DFT results

In3PAs2 (No. 164), (10-10) face, 10.2 Å film
functional: r2SCAN meta-GGA
average nearest-neighbor distance ⟨d_NN⟩: 2.668 Å
distance between the top and bottom atomic planes of the slab: 9.085 Å
min. internuclear distance: 2.608 Å

PbGaBO4 (No. 62)
functional: r2SCAN meta-GGA
unit-cell edge length a: 7.047 Å
cell parameter along the b axis: 5.918 Å
c-axis length: 8.261 Å
experiment: a = 6.994, b = 5.893, c = 8.249 Å (299 K, diffraction, on the paper's own axes)

Ti4Ir4SiGe3 (No. 6)
functional: HSE06 hybrid DFT
remark: doubtful: the cells may differ in a second way, such as a distortion that only some of them made, so their differences needn't come from the stated change
formation enthalpy: -0.93 eV atom⁻¹

CdHg4ZnS6 (Cm)
functional: DFT (PBEsol)
volume: 24.1 Å3/atom

HgZnSe2 (No. 8), (010) face, 8.3 Å film
functional: DFT (PBEsol)
conduction band minimum below the vacuum level: 4.45 eV

InGa3AlN5 (No. 160), neutral missing nitrogen atom (site 3 of 5), 40-atom cell
functional: HSE06 hybrid DFT
highest spin magnetic moment among all atomic sites: 0.050 Bohr magnetons

Ruddlesden-Popper Ba2SnO4, (100) face, 6.2 Å film
functional: HSE06 hybrid DFT
calculated minimum vertical band gap: 3.392 eV

Ca2Rh3As (No. 166)
functional: HSE06 hybrid DFT
electronic DOS in a window of about ±0.4 eV centered on the Fermi energy: 0.379 states/eV per atom

Na2Te2AsPO10 (No. 1)
functional: DFT (PBEsol)
remark: doubtful
direction-averaged hole mass m_h (harmonic mean): 1.203 m_0

Sn2PtS4Se2, neutral missing sulfur atom (site 2 of 4) in a sheet, 27-atom cell
functional: r2SCAN meta-GGA
remark: doubtful
conduction band minimum below the vacuum level: 4.88 eV

SrCoO6At (P312)
functional: PET-MAD-S 1.6 (machine-learned potential)
shear modulus (VRH average): 41.90 GPa
Hill-averaged Young's modulus: 110.2 GPa
c11: 202.4 GPa
c12: 112.2 GPa
c13: 58.39 GPa
c33: 105.7 GPa

MgCd3S2Se2 (No. 42), arsenic incorporated on the sulfur sublattice, 1 in 8
functional: DFT (PBEsol)
total magnetic moment per cell: 0.999 Bohr magnetons
highest spin magnetic moment among all atomic sites: 0.307 Bohr magnetons

Ni4GeSi (No. 31), (100) face, 7.5 Å film
functional: r2SCAN meta-GGA
remark: doubtful: it includes the strain energy of another functional's geometry
E_surf: 1.87 J m-2

YRhPt2 (No. 123)
functional: HSE06 hybrid DFT
electronic DOS in a window of about ±0.4 eV centered on the Fermi energy: 0.679 states/eV per atom

YZn2Ga2 (No. 129), neutral gallium antisite on the zinc site (4-fold site), 30-atom cell
functional: HSE12
electronic DOS in a window of about ±0.4 eV centered on the Fermi energy: 0.184 states/eV per atom

VNi3 (No. 59), (100) face, 4.0 Å film
functional: DFT (PBEsol)
electronic DOS in a window of about ±0.2 eV centered on the Fermi energy: 1.228 states/eV per atom